According to GGA-PBEsol, TiTc2Ga [Fm-3m] has a mass density of 9.21 g/cc, an energy above the lowest-energy combination of other phases of 173 meV/atom and a N(EF) of 1.10 per eV per atom.
At the r²SCAN level, BaLaTi2O5N [Pmc21] shows a formation energy of -3.19 eV atom⁻¹.
At the r²SCAN level, Y2Fe3Al [R-3m] shows a mass density of 5.89 g/cc, an energy above the lowest-energy combination of other phases of 55 meV/atom, an energy of cohesion of 4.42 eV atom⁻¹ and a N(EF) of 0.69 per eV per atom.
At the TASK level, orthorhombic Mg2TaN3 [Cmc21, no. 36] shows a computed Eg^dir − Eg (TASK) of 0.15 eV.
According to r²SCAN, tetragonal Fe8Co3Au [P4/mmm, no. 123] has a maximum local magnetic moment of 3.04 Bohr magnetons, a saturation magnetization of 2.25 T, a magnitude of the spin polarisation P at the Fermi energy of 41 % and an E(lowest non-FM order) − E(FM) of 57 meV per magnetic atom.
According to r²SCAN, the (100) face of tetragonal BeZnSn2As4 [I-4, no. 82] has a γ_surf of 0.82 J/m².
At the r²SCAN with the coupling to phonons level, trigonal HfTi2TaN4 [P-3m1, no. 164] shows a Sommerfeld constant γ from r2SCAN of 7.71 mJ/(mol K²).
At the HSE level, rhombohedral NaSbSe2 [R-3m, no. 166] shows a hole density-of-states effective mass (HSE06) of 4.66 m_0, an n-type DOS effective mass md* at the HSE06 level of 0.26 m_0, a valence-band Nv*K* at the HSE06 level of 13.5, a smallest eigenvalue of the HSE06 hole effective mass tensor of 0.65 m_0, a HSE06-calculated hole mass mh along the highest-mass direction of 1.69 m_0 and a minimum vertical separation between the two highest valence bands near the VBM (HSE06) of 1.09 eV.
According to HSE, Zn3N2 [C2/m] has a computed bandgap energy of 0.47 eV. Measurements on Zn3N2 (cubic anti-bixbyite, Ia-3) find an optical gap of 1.31 eV (film, optical transmittance and reflectance).
According to r²SCAN, CoNiSi4 [R-3m] has a G of 89 GPa and an E of 230 GPa.
According to r²SCAN, the (010) face of monoclinic La2TiNbO3N3 [Pm, no. 6] has a VBM depth below vacuum of 3.77 eV.
According to r²SCAN, monoclinic V5ReH3 [Cm, no. 8] has a formation energy of -0.24 eV atom⁻¹.
At the HSE06+D3 level, rhombohedral K2BaBi2 [R-3m, no. 166] shows a magnetic moment of 0.00 μ_B/atom.
According to r²SCAN, B2PN [I-42d] has an average volume per atom of 8.6 Å^3/atom.
According to ensemble Monte Carlo (on r²SCAN's valleys corrected by HSE06), orthorhombic SiSeS [Pmmn, no. 59] (bands: hse06, direction: fastest, kelvin: 300, field: 100, length: 50) has a Monte Carlo electron mobility along the field of 290 cm²/Vs.
At the r²SCAN+rVV10 level, KPbSb [Pnma] shows a magnetic moment of 0.00 μ_B/atom.
At the r²SCAN, with independent particles level, MnCuSi2P4 [I-4] shows a 365 nm k value of the film of 1.55 and a film RI at 365 nm of 3.50.
At the HSE level, CoSbSe [P213] (carriers: both) shows a minimum vertical separation between the two highest valence bands near the VBM (HSE06) of 0.46 eV and a maximum HSE06 carrier effective mass (electron or hole, any direction) of 1.83 m_0.
According to r²SCAN, the (101) surface of Pb2TeS [Pmn21] has a γ_surf of 0.20 J/m².
According to r²SCAN+rVV10, the (010) face of orthorhombic ZnGaNOF6 [Pnma, no. 62] has a γ_surf of 0.56 J/m².
According to r²SCAN, monoclinic CsVN2 [C2/c, no. 15] has a K0 of 34 GPa.
According to GGA-PBEsol, the (101) face of monoclinic Os8Al4Ge3Si6 [Cc, no. 9] (remark: may be polar) has a γ_surf of 2.38 J/m².
According to linear response in r²SCAN, ZrNb8 [R-3] has a λe-ph of 2.03.
At the r²SCAN level, trigonal Al2B3 [P-31m, no. 162] shows a magnetic moment of 0.00 μ_B/atom.
According to full matrix elements in PBEsol, on HSE06's bands, hexagonal BN [P63/mmc, no. 194] (carriers: holes) has a hole mobility μh (full matrix elements) of 110 cm²/Vs.
At the r²SCAN, Reuss's bound at 300 K level, α-Al2O3 [R-3c] shows a bulk modulus (Reuss bound) at 300 K calculated with r²SCAN of 246.8 GPa. Experimentally, it has a bulk modulus of 253 GPa (corundum, isothermal, ruby, powder XRD).
At the HSE level, orthorhombic Ca3Hf2O7 [Cmc21, no. 36] shows a computed smallest direct band-gap energy Eg,dir of 6.26 eV, a mass density of 6.12 g/cc and an energy above the lowest-energy combination of other phases of 16 meV/atom.
According to HSE06+D3, orthorhombic B2O3 [P212121, no. 19] has a maximum phonon frequency ω_max at Γ (HSE06, no NAC) of 1545 cm⁻¹, a HSE06 IR intensity ratio I_max/ΣI of 24 %, a HSE06 IIR of the most intense line of 1278 km/mol per formula unit, a total IR intensity per unit volume (HSE06) of 91.69 km/mol per Å³ and a HSE06 frequency of the most intense IR mode of 1282 cm⁻¹.
According to HSE, cubic RbAgSiTe3 [P213, no. 198] has a computed bandgap energy of 2.05 eV.
According to linear response in r²SCAN, Nb3VB8 [P6/mmm] (spin-orbit: if heavy) has a λe-ph of 0.70.
According to HSE, tetragonal HgCd2S3 [I-4m2, no. 119] has a computed smallest direct band-gap energy Eg,dir of 1.50 eV.
At the r²SCAN level, the (101) face of tetragonal AgCu2PSe4 [I-4, no. 82] shows a γ_surf of 0.25 J/m².